Computed values

GGA-PBEsol run on ordered Hg0.5Zn0.5S in P6_3mc, No. 186 finished: calculated minimum vertical band gap = 0.390 eV
HSE06@PBE run on GaPO4 (gallium orthophosphate) in I-4, No. 82 finished: calculated minimum vertical band gap = 7.037 eV [experiment: GaPO4 (P3121): band gap = 7.1 eV]
GGA-PBEsol run on NbVO5 in Cm, No. 8, -1.2% (001) biaxial strain finished: calculated minimum vertical band gap = 1.985 eV
PBE0@PBE run on MgCdZn2S4 in P3m1, +1.5% uniaxial strain along [11-20], other dimensions held finished: calculated minimum vertical band gap = 3.259 eV
HSE06@PBE run on alpha-Ga2O3 in R-3c, -0.5% biaxial strain in the (0001) plane finished: calculated minimum vertical band gap = 4.222 eV [experiment: unstrained Ga2O3 (corundum, R-3c): smallest direct gap = 5.32 eV]
HSE run on Zn2NCl in P3m1, No. 156, +2% (0001) biaxial strain finished: calculated minimum vertical band gap = 1.161 eV [experiment: unstrained Zn2NCl (Pna21): band gap = 3.21 eV]
GW (G0W0 from LDA) run on ordered Al0.5Ga0.5As in P3m1, No. 156, with the lattice vectors of AlGaP2 finished: calculated minimum vertical band gap = 1.942 eV
vdW-DF-cx run on ordered W0.5Mo0.5Te2 in P-6m2, No. 187, -0.8% uniaxial strain parallel to [1-100] finished: calculated minimum vertical band gap = 0.937 eV
GW (G0W0 from PBE) run on AlB2N3 in P6_3/mcm, No. 193 finished: calculated minimum vertical band gap = 4.487 eV
LDA run on Zn2SSe in P3m1 finished: calculated minimum vertical band gap = 1.518 eV
GW (G0W0 from PBE) run on cinnabar-type mercuric selenide in P3_221, No. 154, with the lattice vectors of HgS finished: calculated minimum vertical band gap = 1.061 eV [experiment: unstrained HgSe (F-43m): band gap = 0.0 eV (zero-gap material)]
HSE06@PBE run on Ga6Al2P7As in P3m1 finished: calculated minimum vertical band gap = 2.120 eV
PW91 run on Ba2OI2 in Cmmm, No. 65 finished: calculated minimum vertical band gap = 2.698 eV
r²SCAN run on KCdI3 in Pm-3m, No. 221, pressurized to 2 GPa finished: calculated minimum vertical band gap = 0.824 eV
HSE03 run on spinel ZnGa2O4 in Fd-3m finished: calculated minimum vertical band gap = 4.324 eV
mBJ run on ordered Sc0.5Ga0.25Al0.25N in R3m, No. 160, pressurized to 9 GPa finished: calculated minimum vertical band gap = 2.314 eV